First-principles data

rhodium silicide (space group P2₁/c); r2SCAN+D3; formation energy from the elements: -0.86 eV atom⁻¹; vs experiment: RhSi (P213): formation enthalpy = -0.63312 eV/atom
rock-salt lithium chloride (space group Fm3̄m); rev-vdW-DF2; polycrystalline shear modulus G: 23.6 GPa; E_iso: 57.6 GPa; isotropic Poisson's ratio: 0.220; C11: 61.2 GPa; C12: 20.9 GPa; C13: 20.9 GPa; vs experiment: shear modulus = 19.26 GPa (rock salt, 295 K, Hill average of measured single-crystal constants, ultrasonic pulse), Young's modulus = 47.97 GPa (NaCl structure, polycrystal, 298 K, Voigt-Reuss-Hill average of single-crystal constants, from single-crystal elastic constants), Poisson's ratio = 0.245 (298 K), C11 = 49.27 GPa (single crystal, 295 K), C12 = 22.8 GPa (NaCl structure, single crystal, 298 K, adiabatic, ultrasonic)